InGa2N3 (space group P3m1, trigonal)
functional: DFT (PBE)
volume: 13 Å³/atom

Ta3Nb3CN5 (space group Cm, monoclinic)
functional: MACE-MPA-0 (machine-learned potential)
volume: 11 Å³/atom

Hf2ZrVO8 (space group Cmmm), -3.6% biaxial strain in the (001) plane
functional: MACE-MPA-0 (machine-learned potential)
volume: 12 Å³/atom

AlNbO4 (space group Cmmm, orthorhombic), +2% biaxial strain in the (001) plane
functional: rSCAN
hole mass (harmonic mean over directions): 1.802 m_e

Ca2Zn3O5 (space group R3m, rhombohedral)
functional: DFT (PBEsol)
hole mass (harmonic mean over directions): 0.991 m_e

In2Al2AsSb3 (space group Imm2)
functional: DFT (PBE)
calculated band gap: 0.0 eV

3R-WS2 (space group R3m), at 0.5 GPa
functional: GFN1-xTB (tight binding)
volume: 17 Å³/atom
observed: WS2 (R3m) at ambient pressure: volume = 17.74 Å³/atom (diffraction)

CdZnO2 (space group P-4m2, tetragonal)
functional: MACE-MPA-0 (machine-learned potential)
bulk modulus: 109 GPa

Mg2SSe (space group P3m1, trigonal)
functional: DFT-LDA
calculated smallest direct gap: 2.435 eV

Pb2CdBr6 (space group P3m1, trigonal)
functional: DFT-LDA
elastic constant C13: 14.42 GPa
elastic constant C33: 25.89 GPa
elastic constant C44: 8.34 GPa

MgZnZr2O6 (space group R3, rhombohedral)
functional: DFT (PBE)
calculated smallest direct gap: 4.241 eV

BaPbZr2O6 (space group Pmm2, orthorhombic), +1.5% uniaxial strain along [001]
functional: vdW-DF
remark: doubtful
electron effective mass: 0.69 m_e

In2AlGaAs3Sb (space group Amm2, orthorhombic), Amm2 order with 100% unlike pairs
functional: DFT (PBEsol)
formation energy: -0.2 eV/atom

tetragonal SrRuO3 (space group I4/mcm, tetragonal), -3% biaxial strain in the (001) plane, other dimensions held
functional: r2SCAN meta-GGA
magnetic moment: 0.4 μB/atom
observed: unstrained SrRuO3 (orthorhombic perovskite, Pnma): saturation moment per atom = 0.28 μB

hexagonal Ta5Si3 (space group P63/mcm)
functional: r2SCAN meta-GGA
volume: 16 Å³/atom
observed: Ta5Si3 (I4/mcm): volume = 15.44 Å³/atom (diffraction)

fluorite HfH2 (space group Fm-3m)
functional: PET-MAD-S 1.6 (machine-learned potential)
volume: 9 Å³/atom
observed: HfH2 (I4/mmm): volume = 8.77 Å³/atom (diffraction)